DFT results

hexagonal CdS, +2.25% shear strain between [11-20] and [0001] by Stillinger-Weber (force field) (remark: without LO-TO splitting) → maximum zone-center phonon frequency (no LO-TO splitting) 385 cm⁻¹; vs experimental value: CdS (F-43m): highest zone-centre phonon 246 cm⁻¹ (film, 4.1 nm, 100 K, in situ resonant Raman)
CdTeMoO6 in P-42_1m, -1% biaxial strain in the (001) plane by PET-MAD-S 1.6+D3(BJ) (machine-learned potential) (remark: without LO-TO splitting) → maximum zone-center phonon frequency (no LO-TO splitting) 937 cm⁻¹
half-Heusler YPdBi in F-43m by SCAN (remark: without LO-TO splitting) → maximum zone-center phonon frequency (no LO-TO splitting) 164 cm⁻¹
CsAu3Se2 in P-3m1, -2.25% biaxial strain in the (10-10) plane, other dimensions held by r2SCAN (remark: without LO-TO splitting) → maximum zone-center phonon frequency (no LO-TO splitting) 242 cm⁻¹
2H-SiC in P63mc, -2.25% uniaxial strain along [11-20] by PBEsol (remark: without LO-TO splitting) → maximum zone-center phonon frequency (no LO-TO splitting) 834 cm⁻¹; vs experimental value: unstrained SiC (3C (zinc blende), F-43m): highest zone-centre phonon 797.5 cm⁻¹ (292 K, FTIR reflectance)
AuCu9Ga2 in P3m1 by SevenNet-l3i5 (machine-learned potential) (remark: without LO-TO splitting) → maximum zone-center phonon frequency (no LO-TO splitting) 268 cm⁻¹
MgCdZn2O4 in Amm2, -0.8% uniaxial strain along [010] by PET-OMat-S (machine-learned potential) (remark: without LO-TO splitting) → maximum zone-center phonon frequency (no LO-TO splitting) 555 cm⁻¹
CdHgTe2 in P3m1, at 2 GPa by LDA (remark: without LO-TO splitting) → maximum zone-center phonon frequency (no LO-TO splitting) 162 cm⁻¹
delta-WN in P-6m2, +1% biaxial strain in the (0001) plane by PBE (remark: without LO-TO splitting) → maximum zone-center phonon frequency (no LO-TO splitting) 451 cm⁻¹
Fe3SSe2 in P3m1 by SevenNet-l3i5 (machine-learned potential) (remark: without LO-TO splitting) → maximum zone-center phonon frequency (no LO-TO splitting) 405 cm⁻¹
VGeSn in Fdd2 by SevenNet-l3i5 (machine-learned potential) (remark: without LO-TO splitting) → maximum zone-center phonon frequency (no LO-TO splitting) 273 cm⁻¹
In2Sc5N7 in I-4m2 by PET-OMat-S (machine-learned potential) (remark: without LO-TO splitting) → maximum zone-center phonon frequency (no LO-TO splitting) 639 cm⁻¹
PbSi2CGe2 in P3m1 by PET-OMat-S (machine-learned potential) (remark: without LO-TO splitting) → maximum zone-center phonon frequency (no LO-TO splitting) 669 cm⁻¹
NaPb in P4/mmm by PBE+D3 (remark: without LO-TO splitting) → maximum zone-center phonon frequency (no LO-TO splitting) 164 cm⁻¹
YSc2InN4 in I-4m2, +0.75% biaxial strain in the (001) plane by r2SCAN (remark: without LO-TO splitting) → maximum zone-center phonon frequency (no LO-TO splitting) 534 cm⁻¹
SnGeS2 in R3m by rev-vdW-DF2 (remark: without LO-TO splitting) → maximum zone-center phonon frequency (no LO-TO splitting) 237 cm⁻¹
Y2Pt2BiSb in R3m by PBE (remark: without LO-TO splitting) → maximum zone-center phonon frequency (no LO-TO splitting) 184 cm⁻¹
Fe2CoNi in P4/mmm by PBE (remark: without LO-TO splitting) → maximum zone-center phonon frequency (no LO-TO splitting) 247 cm⁻¹
GaBP2 in P-4m2, on the lattice of AlBP2 by PBEsol (remark: without LO-TO splitting) → maximum zone-center phonon frequency (no LO-TO splitting) 665 cm⁻¹
K2TaBiO6 in Fm-3m by MACE-MPA-0 (machine-learned potential) (remark: without LO-TO splitting) → maximum zone-center phonon frequency (no LO-TO splitting) 753 cm⁻¹
HfNBr, 2D slab, +3% biaxial strain in its plane by PBE (remark: without LO-TO splitting) → maximum zone-center phonon frequency (no LO-TO splitting) 594 cm⁻¹
HgSnSeTe in R3m by SevenNet-l3i5 (machine-learned potential) (remark: without LO-TO splitting) → maximum zone-center phonon frequency (no LO-TO splitting) 108 cm⁻¹
Pb3HgO4 in P4/mmm by rVV10 (remark: without LO-TO splitting) → maximum zone-center phonon frequency (no LO-TO splitting) 363 cm⁻¹
InAlP2 in P-4m2, +0.8% biaxial strain in the (001) plane by r2SCAN (remark: without LO-TO splitting) → maximum zone-center phonon frequency (no LO-TO splitting) 408 cm⁻¹